{"formula": "trigonal LiSbSe2", "sg": "P3m1", "xc": "HSE06", "computed band gap [eV]": 0.65}
{"formula": "SiGe", "sg": "I-4m2", "xc": "Tersoff (force field)", "bulk modulus [GPa]": 86}
{"formula": "monoclinic ordered PdGe0.25Si0.75", "sg": "Pm", "case": "-3% biaxial (010) strain at constant perpendicular cell length", "xc": "r2SCAN", "mean nearest-neighbour (NN) spacing [Å]": 2.411, "shortest center-to-vertex distance in the Pd coordination polyhedron [Å]": 2.396, "distance from Pd to its farthest first-shell neighbor [Å]": 2.891}
{"formula": "Y2TaNbO8", "sg": "C2", "case": "-2.4% biaxial strain in the (010) plane", "xc": "PBEsol", "volume per atom [Å³ per atom]": 11.7}
{"formula": "monoclinic NiFe", "sg": "Cm", "case": "(001) in-plane biaxial strain of -2%", "xc": "PBE", "unit-cell parameter a [Å]": 7.897, "cell parameter along the b axis [Å]": 3.474, "lattice parameter c [Å]": 7.246, "crystallographic density Dx [g/cm3]": 8.535, "mean nearest-neighbour (NN) spacing [Å]": 2.466, "shortest center-to-vertex distance in the Fe coordination polyhedron [Å]": 2.453, "measured": "unstrained NiFe (tetrataenite, P4/mmm): density 8.275 g/cm³ (calculated from cell)"}
{"formula": "tetragonal CaMnSi", "sg": "P4/nmm", "case": "+1.5% strain along the [001] axis, no transverse cell relaxation", "xc": "PBE", "density of states N(E) averaged over approximately EF ± 0.2 eV [states/eV per atom]": 0.713, "spin polarisation near the Fermi level [%]": -14.54, "maximum local spin moment [μ_B]": 2.067, "measured": "unstrained CaMnSi (P4/nmm): ordered moment 2.84 μB (powder, for Mn, neutron diffraction)"}
{"formula": "rhombohedral B2NP", "sg": "R3m", "case": "+1.5% biaxial (0001) strain at constant perpendicular cell length", "xc": "PBE", "total energy per atom referenced to zero strain [meV atom⁻¹]": 6.123, "⟨σ∥⟩ (tension positive) [GPa]": 7.349}
{"formula": "trigonal AgCuCl2", "sg": "P3m1", "case": "(0001) in-plane biaxial strain of +1.2%", "xc": "PET-OMat-S (machine-learned potential)", "volume per atom [Å³ per atom]": 23.2}
{"formula": "LiMg14Hf", "sg": "Amm2", "xc": "SevenNet-0 (machine-learned potential)", "ΔHf [eV/atom]": 0.05}
{"formula": "monoclinic MnFeCoNi", "sg": "P2/m", "xc": "MACE-MPA-0 (machine-learned potential)", "isotropic shear modulus μ (Hill approximation) [GPa]": 91.64, "Young's modulus E in the Hill approximation [GPa]": 227.6, "νH": 0.242, "longitudinal sound velocity vl (polycrystalline) [km s⁻¹]": 5.642, "polycrystalline transverse sound velocity [km s⁻¹]": 3.293, "Debye characteristic temperature from elastic data [K]": 485.7, "measured": "MnFeCoNi (Fm-3m): shear modulus 77 GPa (polycrystal), Poisson's ratio 0.22 (polycrystal)"}
{"formula": "2H-WSe2", "xc": "r2SCAN+rVV10", "lowest optical phonon frequency at Γ (imaginary shown as negative) [1/cm]": 21.70}
{"formula": "trigonal Au3Cu3Sn5Bi", "sg": "P3m1", "case": "(0001) in-plane biaxial strain of +0.8%", "xc": "r2SCAN", "unit-cell parameter a [Å]": 4.331, "lattice parameter c [Å]": 15.87, "crystallographic density Dx [g/cm3]": 10.20, "mean nearest-neighbour (NN) spacing [Å]": 2.697, "shortest center-to-vertex distance in the Bi coordination polyhedron [Å]": 2.810, "distance from Bi to its farthest first-shell neighbor [Å]": 2.810}
{"formula": "hexagonal CdS", "sg": "P6_3mc", "xc": "RPBE", "volume per atom [Å³ per atom]": 27.2, "measured": "CdS (F-43m): volume 24.81 Å³/atom (diffraction)"}
{"formula": "Ta4PBr", "sg": "P4mm", "xc": "MACE-MPA-0 (machine-learned potential)", "ΔHf [eV/atom]": -0.30}
{"formula": "orthorhombic ordered GeS0.5Se0.5", "sg": "Pmn2_1", "xc": "rev-vdW-DF2", "remark": "doubtful", "harmonic average of the effective mass of holes over crystal directions [m0]": 0.457}
{"formula": "low cristobalite (SiO2)", "case": "-1.5% strain along the [001] axis, no transverse cell relaxation", "xc": "PW91", "computed smallest direct gap [eV]": 5.589, "measured": "unstrained SiO2 (P42/mnm): optical gap 8.75 eV (single crystal, 290 K, optical absorption threshold)"}
{"formula": "zinc-blende GeC", "xc": "PBEsol", "bulk modulus [GPa]": 186}
{"formula": "hexagonal ordered Mg0.5Zn0.5Se", "sg": "P6_3mc", "xc": "PBEsol+D3(BJ)", "computed smallest direct gap [eV]": 1.833}
{"formula": "HgZn7Se4S4", "sg": "Pm", "case": "+2% biaxial strain in the (001) plane", "xc": "Stillinger-Weber (force field)", "total energy per atom referenced to zero strain [meV atom⁻¹]": 7.617, "⟨σ∥⟩ (tension positive) [GPa]": 2.729}
{"formula": "AgCu5Sn2", "sg": "Pm", "xc": "PET-OMAD-S (machine-learned potential)", "volume per atom [Å³ per atom]": 14.6}
{"formula": "triclinic NiV2O6", "sg": "P-1", "xc": "PBEsol0", "computed band gap [eV]": 3.51}
{"formula": "tetragonal RbCuTiN2", "sg": "P-4m2", "xc": "PBEsol", "remark": "doubtful: the cell is unstable against strain in DFT", "elastic modulus C11 [GPa]": 184.8, "elastic modulus C12 [GPa]": 80.16, "elastic modulus C13 [GPa]": 23.98, "elastic modulus C33 [GPa]": 121.0, "elastic modulus C44 [GPa]": -5.95}
{"formula": "orthorhombic Sc4Fe2InAl", "sg": "Pmmm", "xc": "PET-OMat-S (machine-learned potential)", "volume per atom [Å³ per atom]": 18.1}
{"formula": "orthorhombic BaZrSi2", "sg": "Amm2", "xc": "PBEsol", "density of states at the Fermi level [states/eV per atom]": 0.624, "mean carrier speed at the Fermi energy [10⁵ m/s]": 3.226}